r2SCANh run on TiBe₈Sn₇As₁₆ (I4̄) finished: calculated band gap = 1.30 eV
HSE06+D3 run on gallium(II) sulfide (R3̄m) finished: calculated band gap = 2.24 eV; vs lab value: GaS (3-layer polytype, R-3m): band gap = 2.55 eV (film, room-temperature photoluminescence)
HSE06 hybrid DFT run on ordered CdTe₀.₅S₀.₅ (Pmc2₁) finished: calculated band gap = 1.53 eV
GW (G0W0@r2SCAN) run on MgCd2Se3 (Imm2), start: r²SCAN finished: calculated band gap = 2.53 eV
HSE06+D3 run on MgZn₂As₂ (P3̄m1) finished: calculated band gap = 0.76 eV
r2SCANh run on Mg₂₈CdZn₂SnO₃₂ (I4/mmm) finished: calculated band gap = 2.42 eV
HSE06 hybrid DFT run on half-Heusler TiPtSn (F4̄3m) finished: calculated band gap = 1.33 eV
HSE06 hybrid DFT run on Sr3Al2O6 (R-3) finished: calculated band gap = 4.91 eV; vs lab value: Sr3Al2O6 (Pa-3): band gap = 6.3 eV
HSE06 hybrid DFT run on K2Ca2Si2O7 (C2/m) finished: calculated band gap = 5.26 eV
r2SCAN meta-GGA run on CaRh6SiAs3 (P-6m2) finished: calculated band gap = 0.00 eV
HSE06 hybrid DFT run on Ba3SrNb2O9 (P63/mmc) finished: calculated band gap = 4.97 eV
r2SCAN meta-GGA run on Mg₈Hg₃MoS₁₂ (P1) finished: calculated band gap = 0.53 eV
HSE06 hybrid DFT run on Ba₃Dy₄O₉ (R32) (remark: 4f levels left out) finished: calculated band gap = 4.71 eV
HSE06 hybrid DFT run on silicon dicarbodiimide (Pn3̄m) finished: calculated band gap = 5.56 eV
HSE06 hybrid DFT run on Bi2AsS2 (P-1) finished: calculated band gap = 1.03 eV
GW (G0W0@r2SCAN) run on Al₂SeO₆ (Pnnm), start: r²SCAN finished: calculated band gap = 5.95 eV
r2SCAN meta-GGA run on ThNi5Si3 (Pnma) finished: calculated band gap = 0.00 eV
r2SCAN meta-GGA run on Zr3CoAs2 (Pnma) finished: calculated band gap = 0.00 eV
r2SCAN meta-GGA run on RbErHgTe₃ (Cmcm) (remark: 4f levels left out) finished: calculated band gap = 1.24 eV
HSE06 hybrid DFT run on Mg2Ti2O5Cl2 (I4/mmm) finished: calculated band gap = 3.76 eV
DD-r2SCANH with spin-orbit coupling run on GaAl₂P₃ (Cc) finished: calculated band gap = 2.49 eV
HSE06 hybrid DFT run on Ba2ZnS3 (Pnma) finished: calculated band gap = 2.91 eV; vs lab value: band gap = 3.18 eV (powder, optical absorption spectrum)
HSE06 hybrid DFT run on Y₂CS (R3̄m) finished: calculated band gap = 0.40 eV
r2SCAN+rVV10 run on Y₄Sb₃Se (Cmmm) finished: calculated band gap = 0.00 eV